Simulation summary

La2MgZrS6 (No. 14) | HSE | computed band gap Eg 2.5 eV
Ru4Ga2Al2Si3 (No. 54) | HSE | computed band gap Eg 0.8 eV
BaSr3Si2O8 (P-1) | HSE | computed band gap Eg 6.4 eV
CuTeSeBr (P21/c) | r²SCAN+rVV10 | computed band gap Eg 1.1 eV
NaCoPdO4 (Imma) | HSE | computed band gap Eg 2.5 eV
Mg2HgTe3 (No. 156) | HSE | computed band gap Eg 1.4 eV
Ca2Sn2Te3Se (P21/m) | HSE | computed band gap Eg 0.8 eV
scandium aluminate (ScAlO3) (No. 161) | HSE | computed band gap Eg 6.7 eV
magnesium antimonide (Mg3Sb2) (No. 142) | HSE | computed band gap Eg 1.7 eV [observed: Mg3Sb2 (P-3m1): band gap 0.8 eV]
Rb2Pt (No. 224) | HSE | computed band gap Eg 1.2 eV
Sc3AgN (No. 221) | r²SCAN | computed band gap Eg 0.0 eV
As2SeS2 (P21/c) | DD-r²SCANH with spin-orbit coupling | computed band gap Eg 2.6 eV [observed: As2SeS2 (amorphous): optical gap 1.79 eV (298 K, glass; edge at 15% transmission, 0.178 cm thick (absorption about 8 cm-1), optical transmission)]
ordered Sn0.5Ge0.5Se (No. 8) | r²SCAN | computed band gap Eg 0.3 eV
Lu2TiO5 (No. 63) | HSE | computed band gap Eg 4.8 eV
ZnSb2 (No. 33) | r²SCAN+rVV10 | computed band gap Eg 0.9 eV
GaAlS3 (No. 8) | HSE | computed band gap Eg 3.0 eV
CsNaCaI3Br (Pnma) | r²SCAN | computed band gap Eg 3.9 eV
KMo2O4 (No. 1) | HSE | computed band gap Eg 0.9 eV
TlSc2InTe3Se (No. 160) | r²SCAN | computed band gap Eg 0.0 eV
VW3Se5S3 (R3m) | HSE | computed band gap Eg 0.0 eV
Cs2NiTe2 (No. 65) | HSE | computed band gap Eg 1.5 eV
tricalcium tungstate (Ca3WO6) (No. 14) | HSE | computed band gap Eg 4.8 eV [observed: band gap 3.6 eV (powder, diffuse reflectance)]
MgPtO3 (No. 12) | HSE | computed band gap Eg 3.2 eV
TcAlGe (P4/mmm) | HSE | computed band gap Eg 0.0 eV
Sr2Al3O6 (No. 217) | HSE | computed band gap Eg 1.2 eV
NdNOF4 (No. 11) | r²SCANh (remark: 4f levels left out) | computed band gap Eg 4.3 eV
Cs5SnBi2P (No. 62) | HSE | computed band gap Eg 0.9 eV
CsW3Br3Cl4 (No. 146) | an optimally tuned hybrid with spin-orbit coupling | computed band gap Eg 4.5 eV
CuGeAsSe (No. 160) | r²SCAN | computed band gap Eg 0.0 eV
Si3B4O12 (No. 1) | r²SCAN+rVV10 | computed band gap Eg 6.7 eV
LaHTe (P-6m2) | HSE | computed band gap Eg 2.5 eV
Rb2HfO3 (No. 63) | HSE06+D3 | computed band gap Eg 5.2 eV